Calculations on ScNi<sub>2</sub> (No. 227) with LDA (remark: without LO-TO splitting) yield a highest-frequency Γ mode without LO–TO splitting of 364 1/cm.
With BLYP, we obtain for HfZrN2 (P4/mmm) (remark: without LO-TO splitting) a highest-frequency Γ mode without LO–TO splitting of 475 1/cm.
Calculations on galena (lead sulfide) (No. 225) with r2SCAN (remark: without LO-TO splitting) yield a highest-frequency Γ mode without LO–TO splitting of 65 1/cm. In the lab, it shows a highest zone-centre phonon of 65.04 cm⁻¹ (300 K, zone-centre TO phonon).
Calculations on gallium phosphide (GaP) (No. 194) with LDA (remark: without LO-TO splitting) yield a highest-frequency Γ mode without LO–TO splitting of 468 1/cm. In experiments on GaP (F-43m), the highest zone-centre phonon is 364.2 cm⁻¹ (far-infrared ellipsometry).
With PBEsol, we obtain for a sheet of MoSTe (remark: without LO-TO splitting) a highest-frequency Γ mode without LO–TO splitting of 417 1/cm.
With r2SCAN, we obtain for Y3InC (Pm-3m) (+2.4% biaxial strain in the (110) plane) (remark: without LO-TO splitting) a highest-frequency Γ mode without LO–TO splitting of 347 1/cm.
Calculations on rutile TiO2 (P42/mnm) (+2.25% biaxial strain in the (001) plane) with GFN1-xTB (tight binding) (remark: without LO-TO splitting) yield a highest-frequency Γ mode without LO–TO splitting of 627 1/cm. In the lab, unstrained TiO2 (rutile, P42/mnm) shows a highest zone-centre phonon of 826 cm⁻¹ (single crystal, B2g mode).
Calculations on HfTi<sub>4</sub>CN<sub>4</sub> (No. 44) with PET-MAD-S 1.6 (machine-learned potential) (remark: without LO-TO splitting) yield a highest-frequency Γ mode without LO–TO splitting of 598 1/cm.
With WC, we obtain for Ag2PdO2 (Immm) (remark: without LO-TO splitting) a highest-frequency Γ mode without LO–TO splitting of 474 1/cm.
With GFN1-xTB (tight binding), we obtain for InGaN2 (P-4m2) (+1% biaxial strain in the (001) plane, other dimensions held) (remark: without LO-TO splitting) a highest-frequency Γ mode without LO–TO splitting of 426 1/cm.
Calculations on fluorite-type nickel disilicide with PBEsol (remark: without LO-TO splitting) yield a highest-frequency Γ mode without LO–TO splitting of 331 1/cm.
With PBEsol, we obtain for Al4PAs2Sb (Pmm2) (+1.6% uniaxial strain along [100]) (remark: without LO-TO splitting) a highest-frequency Γ mode without LO–TO splitting of 411 1/cm.